Calculated properties

Calculations on tetragonal Fe2Pt3Ni3 (space group P4mm) with PW91 yield a net magnetic moment of 1.1 μB/atom. With SevenNet-l3i5 (machine-learned potential), we obtain for rhombohedral Li3VTe3S (space group R3m) a lowest optical phonon at the zone centre (negative if imaginary) of 12.31 cm⁻¹. Calculations on rhombohedral Mg2AsI (space group R3m) (+3% biaxial strain in the (0001) plane) with LDA yield a lowest optical phonon at the zone centre (negative if imaginary) of 40.17 cm⁻¹. With r2SCAN, we obtain for Ag2TaNbO6 (space group R3) (-1% biaxial strain in the (0001) plane) a computed smallest direct gap of 1.925 eV. With r2SCAN, we obtain for trigonal CsCuVO4 (space group P31c) a largest spin moment on one atom of 0.630 μB. With HSE06, we obtain for cubic CsCdI3 (space group Pm-3m) a computed smallest direct gap of 0.972 eV. With PBEsol, we obtain for monoclinic In2Ga2AlP5 (space group Cm) (+2% biaxial strain in the (010) plane) a hole mass (harmonic mean over directions) of 0.202 m_e, an energy relative to the unstrained cell of 8.426 meV/atom and a mean in-plane stress, positive in tension of 3.064 GPa. Calculations on ZrPtGe (space group P-43m) with PBE (remark: doubtful: it includes the strain energy of another functional's geometry) yield a formation energy of -0.6 eV/atom. With LDA, we obtain for tetragonal BaCaZr2O6 (space group I-42m) a hole mass (harmonic mean over directions) of 1.305 m_e. Calculations on orthorhombic AlB2N3 (space group Fmm2) with LDA yield a computed band gap of 2.2 eV. With LDA, we obtain for hexagonal TaSe2 (space group P6_3/mmc) (at 4 GPa) a density of states within about 0.2 eV of the Fermi level of 0.820 states/eV per atom. With PBEsol0, we obtain for hexagonal BaGaBO3F2 (space group P-62c) a computed band gap of 7.9 eV. With PBEsol, we obtain for trigonal MgZnO2 (space group P3m1) (-3% uniaxial strain along [0001]) a mean transverse strain of 1.003 %. With EAM (force field), we obtain for cubic TiMo6Al (space group Pm-3) (+3% uniaxial strain along [111]) an energy relative to the unstrained cell of 10.71 meV/atom and a uniaxial stress, positive in tension of 7.035 GPa. With PBE, we obtain for trigonal NaLiTa2O4 (space group P-3m1) a bulk modulus of 158 GPa. With LDA, we obtain for HfSnTiN3 (space group P3m1) a formation energy of -1.5 eV/atom. As measured, C (P63/mmc) has a = 2.518, c = 4.183 Å (polycrystal, XRD Rietveld refinement). As measured, C (graphite, P63/mmc) has a density of 2.3 g/cm³ (HOPG). Calculations on lonsdaleite (C) (space group P63/mmc) with PBE yield a density of 3.492 g/cm³, a mean distance to the nearest neighbour of 1.542 Å, a lattice constant a of 2.512 Å, a lattice constant c of 4.181 Å and a mean distance from the C site to its 4 nearest neighbours of 1.548 Å. Calculations on a two-dimensional crystal of GaTe with MS2 yield an electron affinity of 3.8 eV. With PBEsol, we obtain for orthorhombic VNbO4 (space group Cmmm) a formation energy of -2.6 eV/atom. Calculations on In5N2P3 (space group Imm2) (-1.5% uniaxial strain along [100]) with PBEsol yield a volume of 21 Å³/atom. Calculations on monoclinic Ga3AlAs2Bi2 (space group Pm) with PBE yield a density of states within about 0.2 eV of the Fermi level of 0.090 states/eV per atom. With SevenNet-0 (machine-learned potential), we obtain for tetragonal Y2CoNiO6 (space group P4mm) a volume of 11 Å³/atom. With MACE-MPA-0 (machine-learned potential), we obtain for tetragonal HfTiZr2Se8 (space group I-42m) a volume of 24 Å³/atom. With MACE-MPA-0+D3(BJ) (machine-learned potential), we obtain for orthorhombic Pb3HfTi2O9 (space group Cmmm) (at 2 GPa) a volume of 13 Å³/atom. Calculations on LiMnF4 (space group I41/amd) with PBE+U (remark: not the ground state) yield a largest spin moment on one atom of 3.832 μB. With PBEsol, we obtain for ZrO2 (space group P42/nmc) (at 5 GPa) a lowest optical phonon at the zone centre (negative if imaginary) of 142.7 cm⁻¹. Experimentally, unstrained BN (hexagonal, AA' stacking, P63/mmc) has a highest zone-centre phonon of 1367 cm⁻¹ (infrared spectroscopy). With PBE, we obtain for w-BN (-1.2% uniaxial strain along [1-100]) (remark: without LO-TO splitting) a highest zone-center phonon frequency of 1117 cm-1. With PBE, we obtain for Mg6CdZnO8 (space group P4/mmm) (+1.5% biaxial strain in the (001) plane) an energy relative to the unstrained cell of 3.379 meV/atom and a mean in-plane stress, positive in tension of 3.561 GPa. Experiment gives unstrained ZnS (phase not stated) a hole mass of 0.57 m_e (weighted average). With LDA, we obtain for 10H-ZnS (+0.8% biaxial strain in the (0001) plane) a hole mass (harmonic mean over directions) of 0.390 m_e. As measured, unstrained CoSe (hexagonal, P63/mmc) has a density of 7.65 g/cm³ (298 K). Calculations on orthorhombic CoSe (space group Cmcm) (-2% biaxial strain in the (001) plane) with PBE yield a lattice constant a of 3.554 Å, a lattice constant b of 6.148 Å, a lattice constant c of 5.273 Å, a density of 7.949 g/cm³, a mean distance to the nearest neighbour of 2.437 Å and a shortest distance from Se to its first shell of neighbours of 2.437 Å. Calculations on monoclinic SrC2N2Se2 (space group C2/c) (on the lattice of SrC2N2S2) with PBEsol yield a hole mass (harmonic mean over directions) of 1.284 m_e. Calculations on SnSi3 (space group P21/m) with PBE yield a density of states within about 0.4 eV of the Fermi level of 0.123 states/eV per atom.